DFT results

## Ba5Zn4Ga [P4/mmm]
r2SCAN meta-GGA results
reflectance (450 nm): 66 %
reflectance (550 nm): 63 %
reflectance (633 nm): 57 %
reflectance (650 nm): 56 %

## Ti2CTe [P63/mmc, hexagonal]
r2SCAN meta-GGA results
states at the Fermi level: 0.32 per eV per atom

## Y2Pt4InSn3 [P-4m2, tetragonal]
r2SCAN meta-GGA results
electrons per atom (filled shells, In 5p): 2.2
band centre from the Fermi level (filled shells, In 5p): -3.64 eV
electrons per atom (filled shells, Sn 5s): 1.3
band centre from the Fermi level (filled shells, Sn 5s): -8.31 eV
electrons per atom (filled shells, Sn 5p): 2.8
band centre from the Fermi level (filled shells, Sn 5p): -3.70 eV

## RbCdHfF7 [Cmcm]
r2SCAN shifted to the HSE06 gap results
refractive index at 589 nm (along a): 1.50
refractive index at 589 nm (along b): 1.49
refractive index at 589 nm (along c): 1.49

## cubic perovskite SRO
r2SCAN meta-GGA results
shear modulus: 95.3 GPa
Young's modulus: 244 GPa
Poisson ratio: 0.28
density: 6.43 g/cm³
hydrostatic bulk modulus: 184 GPa
universal anisotropy index: 0.37
experimental value: SrRuO3 (Pnma): shear modulus 60.1 GPa (sound velocities), Young's modulus 161 GPa (sound velocities), Poisson's ratio 0.343 (polycrystal, 97% dense, ultrasonic pulse-echo); SrRuO3 (orthorhombic perovskite, Pnma): bulk modulus 192 GPa (powder, 300 K, high-pressure XRD equation of state); SrRuO3 (orthorhombic, Pnma): density 6.484 g/cm³

## CuNiF4 [Pc]
r2SCAN+U results
gap slope with pressure: -15.9 meV/GPa
calculated gap slope with log volume: 1.58 eV
calculated least direct gap slope with log volume: 1.34 eV
log moment slope with log volume: 0.11
hydrostatic bulk modulus: 99.2 GPa

## Ti6NbMo2 [P-3m1, trigonal]
r2SCAN meta-GGA results
volume: 17 Å³ per atom

## La8Sn5Sb [I-4]
r2SCAN meta-GGA results
states at the Fermi level: 0.87 per eV per atom

## Y4InTe3 [Cmmm, orthorhombic]
r2SCAN+rVV10 results
states at the Fermi level: 0.39 per eV per atom

## Rb3Ho3HfS8 [R-3m, rhombohedral]
r2SCAN+rVV10 results
electron mass (in the ab plane): 0.51 m_e
electron mass (along c): 1.2 m_e

## NbRe [Pm-3m]
r2SCAN meta-GGA results
absorption of a small sphere in water (400 to 700 nm): 9.4 μm²/μm³
absorption of a small sphere in water (700 to 1350 nm): 2.2 μm²/μm³

## La6SbAs3Se2 [C2/m, monoclinic], 121Sb Mössbauer effect
r2SCAN+rVV10 results
isomer shift against InSb (Sb): 1.07 mm/s
quadrupole coupling (Sb): 0.72 mm/s
field gradient Vzz (Sb): -1.64 ×10²¹ V/m²
field gradient's asymmetry (Sb): 0.05

## Cr3B4 [Immm]
r2SCAN meta-GGA results
largest spin moment within a sphere: 1.48 μB

## CsMn4O8 [C2/m, monoclinic]
HSE06 hybrid DFT results
calculated band gap: 1.8 eV

## Tl2PaBr4F2 [C2/m]
r2SCAN+rVV10 results
electron mass (along b): 4.8 m_e
electron mass (at 17° from [10−1]): 10 m_e

## ThMgIr4 [F-43m, cubic]
r2SCAN meta-GGA results
formation energy: -0.6 eV per atom

## ReH7C2O5 [P-1, triclinic]
r2SCAN+rVV10 results
elastic constant (C24): 2.7 GPa
elastic constant (C25): 1.7 GPa
elastic constant (C26): -2.7 GPa
elastic constant (C34): 1.5 GPa
elastic constant (C35): 2.2 GPa
elastic constant (C36): 1.7 GPa

## SrCuGe3 [I4mm, tetragonal]
r2SCAN meta-GGA results
elastic constant (C11): 105 GPa
elastic constant (C12): 65.3 GPa
elastic constant (C13): 44.8 GPa
elastic constant (C33): 126 GPa
elastic constant (C44): 49.0 GPa
elastic constant (C66): 32.0 GPa

## V6CoPd [Pm-3, cubic]
r2SCAN meta-GGA results
interband ε2 (3 eV): 17
interband ε2 (5 eV): 9.1

## Ti2Pd2InAl [P-6m2, hexagonal]
r2SCAN meta-GGA results
elastic constant (C11): 248 GPa
elastic constant (C12): 125 GPa
elastic constant (C13): 80.7 GPa
elastic constant (C33): 185 GPa
elastic constant (C44): 28.5 GPa

## zinc perrhenate (ZnRe2O8) [P-3m1, trigonal]
r2SCAN+rVV10 results
density: 5.54 g/cm³
experimental value: ZnRe2O8 (phase not stated): density 5.46 g/cm³

## Li5Ni3Ti2O10 [P-1, triclinic]
r2SCAN+U results
formation energy: -2.3 eV per atom

## AuSi [Cmcm, orthorhombic]
r2SCAN meta-GGA results
elastic constant (C11): 41.1 GPa
elastic constant (C12): 76.1 GPa
elastic constant (C13): 37.7 GPa
elastic constant (C22): 222 GPa
elastic constant (C23): 87.5 GPa
elastic constant (C33): 231 GPa

## TlBaPb2Cl8 [Pmmm, orthorhombic]
r2SCAN+rVV10 results
electron density of states mass: 4.8 m_e
effective density of conduction states at 300 K: 2.6e+20 per cm³
distance to the next conduction band of its spin: 2.85 eV
hole mass: 3.8 m_e
hole density of states mass: 5.6 m_e
effective density of valence states at 300 K: 3.3e+20 per cm³